Simulation summary

compound, symmetry, system, experiment, method, remark, formation energy [eV/atom]
wurtzite zinc monoxide, #186, -, formation enthalpy = -348.28 kJ/mol (298.15 K), PBEsol, -, -1.46
Co2 Mn1 P2 W1, #31, -, -, PBE, doubtful: it includes the strain energy of another functional's geometry, -0.52
β1-NiZn, -, -, -, PBEsol, -, -0.27
ordered Al₁.₇₅In₀.₂₅NP, #8, -, -, r²SCAN, doubtful: it includes the strain energy of another functional's geometry, -0.86
Al1 Sc1 Se3, #156, -, -, rev-vdW-DF2, -, -1.29
Ge2 Mg1 N8 Si2 Sn3, #1, -, -, SevenNet-0 (machine-learned potential), -, -0.32
Cs2AgInBr5Cl, I4mm, -, -, PBEsol, -, -1.31
ordered Hf₀.₅Zr₀.₅N, #187, -, -, PBEsol, -, -1.92
ordered MoS₁.₅Se₀.₅, #6, "sheet, 1 layer", -, LDA, doubtful: it includes the strain energy of another functional's geometry, -0.96
Ba2HfO4, I4/mmm, -, -, AM05, doubtful: it includes the strain energy of another functional's geometry, -3.12
CoAgAl2, P4mm, -, -, PBEsol, -, -0.13
zinc-blende boron monophosphide, #216, -, "formation enthalpy = -115 kJ/mol (give or take 0.024, from β-rhombohedral boron and white phosphorus, at 298 K, by fluorine combustion calorimetry)", PET-MAD-S 1.6 (machine-learned potential), -, -0.50